DFT results

Compound & Symmetry & System & Theory & Remark & Result & expt. \\
\hline
B2NP & R3m & neutral P-on-B antisite (next to 3 N and 1 P), 28-atom cell, from the pure elements & AM05 & doubtful: it includes the strain energy of another functional's geometry & defect formation energy 1.94 eV & - \\
Pd & Fm-3m & neutral Pd vacancy, 27-atom cell, from the pure elements & GFN1-xTB (tight binding) & - & defect formation energy 0.86 eV & Pd (Fm-3m): vacancy formation energy 1.85 eV (by positron annihilation) \\
Ni3Pt & C2/c & - & DFT (PBE) & - & computed band gap 0.00 eV & - \\
Ge2HSn2 & - & ultrathin sheet & DFT (PBEsol) & - & computed band gap 0.00 eV & - \\
fcc Fe & Fm-3m & (001) surface, 5.2 Å film & DFT (PBEsol) & not the ground state; doubtful: it includes the strain energy of another functional's geometry & surface energy 2.93 J/m2 & Fe (γ, Fm-3m): mean surface energy 2.15 J/m² (high temperature, printed temperature unit doubtful) \\
Al2As7Ga2In4Sb & Amm2 & - & PBE+D3(BJ) & - & volume 26.7 Å³/atom & - \\
Mo2S8TaTi & Pmm2 & neutral S_Mo (site 1 of 2), 24 atoms per supercell, pure elements as reference & r2SCAN+D3(BJ) & - & defect formation energy 4.45 eV & - \\
W3Au & Fm-3m & - & DFT (PBEsol) & doubtful: the cell and its end members may not have kept one structure & energy of mixing from W and Au in the Im-3m structure 546.3 meV/atom & - \\
MoSeTe & - & ultrathin sheet & revPBE & doubtful: it includes the strain energy of another functional's geometry & energy of mixing from MoTe2 and MoSe2 as such sheets -51.21 meV/atom & - \\
C3Si2 & I-4m2 & B_C (site 4 of 4), substitution level 1/30 & PBE+D3(BJ) & - & computed widest gap near the Fermi level 1.310 eV; computed gap between filled and empty levels 0.000 eV & - \\
HfO4W (100) surface & Pmn21 & thickness t = 9.1 Å & DFT (PBE) & - & surface energy 0.94 J/m2 & - \\
ScBN2 & C2/m & (001) surface, 9.9 Å film & BLYP & - & work function 4.11 eV & - \\
wurtzite tin monocarbide (10-10) surface & P63mc & H-terminated 6.1 Å slab & DFT (PBEsol) & - & ionization energy 4.61 eV & - \\
Co2Fe3Ni (100) surface & Cmmm & thickness t = 7.6 Å & DFT (PBEsol) & - & work function 4.89 eV & - \\
O2PbSn & - & ultrathin sheet & PBE0@PBE & - & computed band gap 4.06 eV & - \\
GeSb2Te4 & R3m & - & r2SCAN+rVV10 & - & lattice constant a 4.247 Å; lattice constant c 42.01 Å; density 6.273 g/cm³; mean distance to the nearest neighbour 2.970 Å; mean spacing of the layers 14.00 Å & GeSb2Te4 (stable, layered, R-3m): density 6.467 g/cm³ (calculated from lattice parameters) \\
IPZn2 & R3m & - & HSE06@PBE & - & computed smallest direct gap 1.812 eV & - \\
GeO6Si2 & C222 & - & hybrid DFT (HSE06) & - & computed band gap 6.65 eV & - \\
SnPtS4 & P2/m & - & MACE-MPA-0+D3(BJ) (machine-learned potential) & - & volume 20.5 Å³/atom & - \\
rock-salt BaSe & Fm-3m & (110) surface, 9.4 Å film & HSE06@PBE & - & electron affinity 1.75 eV & BaSe (cubic, Fm-3m): electron affinity 0.95 eV (298 K) \\
Al3Ga2Sb5 (100) surface & Imm2 & thickness t = 8.7 Å & DFT (r2SCAN) & - & computed smallest direct gap 0.971 eV & - \\
C54 titanium disilicide (001) surface & - & thickness t = 8.5 Å & DFT-LDA & - & density of states within about 0.2 eV of the Fermi level 0.750 states/eV per atom & - \\
GeSe2 & P-3m1 & Cr substituting for Ge, 1 in 9 & rev-vdW-DF2 & - & lattice constant a 3.665 Å; lattice constant c 5.705 Å; mean distance from the doped site to its 6 nearest neighbours 2.494 Å; change in volume per atom -3.571 % & - \\
Mg2N4SiSn & I-4 & - & PET-OMat-S (machine-learned potential) & - & elastic constant C44 118.5 GPa & - \\
GaAlO3 & - & Hg substituting for Ga in a sheet, 1 in 7 & r2SCAN+rVV10 & doubtful: it includes the strain energy of another functional's geometry & substitution energy 5.74 eV & - \\
AlCInTe & R3m & - & DFT (PBE) & - & volume 21.1 Å³/atom & - \\
tetragonal Fe2B & I4/mcm & neutral Fe vacancy, 24-atom cell & DFT (r2SCAN) & - & density of states within about 0.4 eV of the Fermi level 0.453 states/eV per atom; spin polarisation near the Fermi level -41.15 %; net spin moment of the cell 34.81 μB; largest spin moment on one atom 2.654 μB & - \\
O6Sc2SrZr & Pmc21 & neutral v_O (site 4 of 4), 40 atoms per supercell, pure elements as reference & r2SCAN+rVV10 & doubtful: it includes the strain energy of another functional's geometry & defect formation energy 6.46 eV & - \\
AlGa3Sb4 & P-43m & - & revPBE & doubtful & highest zone-centre vibration of the computed cell 292.8 cm⁻¹ & - \\
Hf & P6/mmm & (0001) surface, 10.1 Å film & DFT-LDA & - & work function 3.47 eV & Hf (hcp, P63/mmc): work function 3.9 eV (photoemission) \\
trigonal tellurium & - & - & PET-OMat-S+D3(BJ) (machine-learned potential) & - & volume 32.7 Å³/atom & volume 33.99 Å³/atom (diffraction) \\
Hg6SeTe5 (010) surface & Cm & thickness t = 20.5 Å & DFT-LDA & doubtful: it includes the strain energy of another functional's geometry & surface energy 0.27 J/m2 & - \\